First-principles data

At the LDA level, TaW2 in I4/mmm shows a mean atomic volume of 16 Å^3/atom. At the SevenNet-0 (machine-learned potential) level, NbCo2Al in P4/mmm shows a mean atomic volume of 13 Å^3/atom. At the PBEsol level, SrCa in P4/mmm shows an aggregate compressional wave velocity VP of 3.219 km/s, a transverse wave speed cT in a polycrystalline solid of 1.725 km/s and a θD^el of 160.1 K. According to r2SCAN, ordered Rb0.75Li0.25I in Pm-3m (remark: doubtful: it includes the strain energy of another functional's geometry) has a ΔH_mix relative to RbI (Fm-3m) and LiI (Fm-3m) of 90.32 meV/atom. At the PET-OMat-S (machine-learned potential) level, TiWCo6 in P-6m2 shows a minimum optical phonon frequency ω_min at the Γ point (imaginary modes negative) of 116.4 cm⁻¹. At the PBE level, α-Sn in Fd-3m (at 0.5 GPa) shows a theoretical energy band gap of 0.0 eV. When Sn (Fd-3m) at ambient pressure is measured, the band gap is 0 eV (at an unstated temperature). According to r2SCAN, zinc-blende BeS in F-43m has an average electron effective mass of 0.36 mₑ. At the PET-OMat-S (machine-learned potential) level, WSiC2 in P63mc shows a ΔEf of 0.3 eV/atom. At the PBEsol level, rock-salt CaS in Fm-3m (-0.8% biaxial strain in the (111) plane) shows an E_strain of 1.081 meV/atom and a mean in-plane normal stress in the tension-positive convention of -0.965 GPa. According to PBEsol, D022-TiGa3 in I4/mmm has a density of states within about 0.2 eV of the Fermi energy of 0.356 states/eV per atom, a Fermi-surface average of vF of 5.557 10⁵ m/s, an orientationally averaged unscreened plasma frequency of 4.665 eV, an ab-plane unscreened plasma frequency of 4.825 eV, an ωp ∥ c of 4.325 eV and a mean ρ0 × λ over crystal directions of 14.24 10⁻¹⁶ Ω m². At the LDA+SOC level, CsCl-type LuCd in Pm-3m shows a density of states within about 0.2 eV of the Fermi energy of 0.840 states/eV per atom and a Fermi-surface average of vF of 4.203 10⁵ m/s. At the PBEsol level, PdCuSn2 in P-3m1 shows a mean atomic volume of 19 Å^3/atom. According to r2SCAN, YPd2In in Fm-3m has a density of states within about 0.2 eV of the Fermi energy of 0.465 states/eV per atom and a Fermi-surface average of vF of 7.078 10⁵ m/s. At the PBE+D4 level, Cs3RbH4 in Pm-3m shows a transverse wave speed cT in a polycrystalline solid of 1.576 km/s and a θD^el of 165.6 K. At the PBEsol+D3 level, 2H-zinc monosulfide (-3% biaxial strain parallel to (0001)) shows an average electron effective mass of 0.18 mₑ. Measurements on unstrained ZnS (P63mc) find an electron mass of 0.28 m_e (experimental value quoted from Madelung's 1992 compilation). At the PBEsol level, Ag3Sn in Pm-3m shows a bulk resistivity at room temperature of 7 μΩ cm. In the lab, Ag3Sn (Cu3Ti type (oP8), Pmmn) shows a resistivity of 12.5 μΩ cm. According to PBEsol on HSE06 bands+SOC, antifluorite dipotassium selenide (under 1 GPa) has an electron mobility averaged over all directions at 300 K of 60.47 cm² V⁻¹ s⁻¹. At the LDA level, Na5Li3Te4 in P-43m shows an εs of 8. At the revPBE level, 9R Li in R-3m (+1.12% shear strain between [11-20] and [0001]) shows a density of states within about 0.2 eV of the Fermi energy of 0.498 states/eV per atom and a Fermi-surface average of vF of 7.799 10⁵ m/s. According to PBEsol, zirconium trialuminide in Pm-3m (lattice fixed to that of ZrIr3) has a minimum optical phonon frequency ω_min at the Γ point (imaginary modes negative) of 251.9 cm⁻¹. According to MACE-MPA-0 (machine-learned potential), TaW7 in Im-3m has an aggregate compressional wave velocity VP of 5.405 km/s, a transverse wave speed cT in a polycrystalline solid of 2.764 km/s and a θD^el of 363.9 K. At the LDA level, half-Heusler lithium zinc arsenide in F-43m shows a mean atomic volume of 16 Å^3/atom. At the LDA level, Nowotny–Juza lithium zinc nitride (+3% biaxial strain parallel to (111)) shows a theoretical Eg (direct) of 0.696 eV. Experimentally, unstrained LiZnN (F-43m) has a band gap of 1.91 eV (at an unstated temperature). According to PBEsol, trinickel silicide in Pm-3m ([110] axis strained uniaxially by -2.4%) has a mean atomic volume of 10 Å^3/atom.